DFT results

We ran r2SCAN on zinc aluminum telluride (No. 227) and found that its κl,avg (300 K) is 4.808 W/m·K and its average lattice thermal conductivity of the isotopically pure crystal at room temperature is 4.883 W/m·K.
We ran r2SCAN on ordered Mg0.6Zn0.4O (No. 71) (P = 6 GPa) and found that its κl,avg (300 K) is 18.08 W/m·K and its average lattice thermal conductivity of the isotopically pure crystal at room temperature is 18.54 W/m·K.
We ran PET-OMAD-S+D3(BJ) (machine-learned potential) on MgBaPF (No. 129) and found that its κl,avg (300 K) is 5.937 W/m·K, its in-plane (⊥ c) lattice thermal conductivity at room temperature is 7.230 W/m·K, its lattice thermal conductivity κL along c at room temperature is 3.352 W/m·K and its average lattice thermal conductivity of the isotopically pure crystal at room temperature is 6.014 W/m·K.
When 4H-zinc sulfide is calculated with PET-OMAD-S (machine-learned potential), the κl,avg (300 K) is 36.80 W/m·K, the in-plane (⊥ c) lattice thermal conductivity at room temperature is 37.95 W/m·K, the lattice thermal conductivity κL along c at room temperature is 34.48 W/m·K and the average lattice thermal conductivity of the isotopically pure crystal at room temperature is 41.52 W/m·K. Experiment gives ZnS (phase not stated) a thermal conductivity of 0.27 W/(cm K) (300 K, pulse method). Experiment gives ZnS (sphalerite, F-43m) a thermal conductivity of 26.6 W/(m K). Experiment gives ZnS (wurtzite, P63mc) a thermal conductivity of 27 W/(m K) (in the basal plane).
We ran PET-OMAD-S (machine-learned potential) on Mg3CdS4 (P-43m) (-2.25% uniaxial strain along [001]) and found that its κl,avg (300 K) is 8.431 W/m·K, its in-plane (⊥ c) lattice thermal conductivity at room temperature is 8.439 W/m·K, its lattice thermal conductivity κL along c at room temperature is 8.414 W/m·K and its average lattice thermal conductivity of the isotopically pure crystal at room temperature is 8.655 W/m·K.
When GaIrTaLi (No. 216) is calculated with r2SCAN, the κl,avg (300 K) is 26.54 W/m·K and the average lattice thermal conductivity of the isotopically pure crystal at room temperature is 27.25 W/m·K.
When AlB2P2As (No. 119) (under biaxial strain of -1.5% in the (100) plane) is calculated with PET-OMat-S (machine-learned potential), the κl,avg (300 K) is 124.4 W/m·K, the in-plane (⊥ c) lattice thermal conductivity at room temperature is 148.2 W/m·K and the average lattice thermal conductivity of the isotopically pure crystal at room temperature is 126.9 W/m·K.
When Mg3ZnO4 (Pmm2) (at 16 GPa) is calculated with r2SCAN, the κl,avg (300 K) is 42.80 W/m·K and the average lattice thermal conductivity of the isotopically pure crystal at room temperature is 45.01 W/m·K.
We ran PET-OMAD-S (machine-learned potential) on scheelite-type yttrium orthovanadate and found that its κl,avg (300 K) is 6.661 W/m·K, its in-plane (⊥ c) lattice thermal conductivity at room temperature is 7.200 W/m·K, its lattice thermal conductivity κL along c at room temperature is 5.582 W/m·K and its average lattice thermal conductivity of the isotopically pure crystal at room temperature is 6.664 W/m·K. Experimentally, YVO4 (I41/amd) has a thermal conductivity of 8.9 W/(m K) (in the basal plane, 295 K, quasi-one-dimensional flash method) and a thermal conductivity of 12.1 W/(m K) (along c, 295 K, quasi-one-dimensional flash method). Experimentally, YVO4 (zircon, I41/amd) has a thermal conductivity of 9.6 W/(m K) (single crystal, along a, 300 K, undoped).
When B2AsP (P-4m2) is calculated with r2SCAN, the κl,avg (300 K) is 400.1 W/m·K, the in-plane (⊥ c) lattice thermal conductivity at room temperature is 431.0 W/m·K, the lattice thermal conductivity κL along c at room temperature is 338.2 W/m·K and the average lattice thermal conductivity of the isotopically pure crystal at room temperature is 427.0 W/m·K.
We ran PBEsol on zinc-blende GaN (F-43m) and found that its κl,avg (300 K) is 206.7 W/m·K and its average lattice thermal conductivity of the isotopically pure crystal at room temperature is 289.7 W/m·K. In the lab, GaN (P63mc) shows a thermal conductivity of 2.3 W/(cm K) (bulk).
We ran r2SCAN on PbGe4 (No. 160) (remark: doubtful; metallic, and in good metals electrons carry most of the heat; the lattice part leaves out scattering by electrons, so may be too high) and found that its κl,avg (300 K) is 9.415 W/m·K, its lattice thermal conductivity κL along c at room temperature is 4.026 W/m·K and its average lattice thermal conductivity of the isotopically pure crystal at room temperature is 10.04 W/m·K.